We ran r2SCAN+rVV10 on Cd2PbZnSTe3 (space group #38) (on the lattice of Cd2HgZnSTe3) and found that its density of states within about 0.2 eV of the Fermi level is 0.240 states/eV per atom.
Experimentally, TiS (R-3m) has a volume of 14.86 Å³/atom (diffraction). We ran PBEsol on titanium(II) sulfide (space group #187) and found that its volume is 14.3 Å³ per atom.
When Fe6Ir2RhAu3 (space group C2/m) is calculated with PBEsol, the energy of mixing from Fe2RhAu and Fe2IrAu in the P4/mmm structure is -0.888 meV/atom, the Poisson's ratio (Hill average) is 0.305, the longitudinal speed of sound in a polycrystal is 4.822 km/s, the transverse speed of sound in a polycrystal is 2.556 km/s and the elastic Debye temperature is 356.7 K.
When magnesium tungsten oxide (space group #63) is calculated with r2SCAN, the hole mass (harmonic mean over directions) is 1.416 m_e, the shear modulus (Hill average) is 44.99 GPa, the Young's modulus (Hill average) is 109.9 GPa, the Poisson's ratio (Hill average) is 0.222 and the longitudinal speed of sound in a polycrystal is 4.693 km/s.